Simulation summary

high-temperature tetragonal niobium oxyphosphate by RPBE (remark: without LO-TO splitting) -> highest zone-center phonon 1118 cm⁻¹
NaYAsBr [R3m, no. 160], under biaxial strain of +2% in the (0001) plane by r²SCAN (remark: without LO-TO splitting) -> highest zone-center phonon 199 cm⁻¹
γ-magnesium hydride [Pbcn, no. 60], under biaxial strain of +1% in the (001) plane by PBE (remark: without LO-TO splitting) -> highest zone-center phonon 1435 cm⁻¹
ZrNb3Si4 [Pmm2, no. 25] by PET-OMAD-S (machine-learned potential) (remark: without LO-TO splitting) -> highest zone-center phonon 431 cm⁻¹
In3PAs2 [Imm2, no. 44] by PBE (remark: without LO-TO splitting) -> highest zone-center phonon 294 cm⁻¹
cubic Laves phase LuAl2 [Fd-3m, no. 227] by PBEsol (remark: without LO-TO splitting) -> highest zone-center phonon 431 cm⁻¹
SrAl2ZrO6 [P4/mmm, no. 123] by SevenNet-l3i5 (machine-learned potential) (remark: without LO-TO splitting) -> highest zone-center phonon 873 cm⁻¹
cubic potassium niobate, under biaxial strain of -1.5% in the (110) plane by PBE (remark: without LO-TO splitting) -> highest zone-center phonon 504 cm⁻¹; vs measured: unstrained KNbO3 (cubic, Pm-3m): highest zone-centre phonon 815 cm⁻¹ (1180 K, LO3 mode, IR reflectance)
SnSSe, sheet, +3% biaxial strain in its plane by LDA (remark: without LO-TO splitting) -> highest zone-center phonon 314 cm⁻¹
HfSnO4 [P-4m2] by PBE (remark: without LO-TO splitting) -> highest zone-center phonon 666 cm⁻¹
NaCuS [P4/nmm, no. 129], under biaxial strain of +3% in the (001) plane, other dimensions fixed by r²SCAN (remark: without LO-TO splitting) -> highest zone-center phonon 253 cm⁻¹
brookite TiO2 [Pbca], +1.5% biaxial strain in the (100) plane by PBE (remark: without LO-TO splitting) -> highest zone-center phonon 801 cm⁻¹; vs measured: unstrained TiO2 (rutile, P42/mnm): highest zone-centre phonon 826 cm⁻¹ (Raman)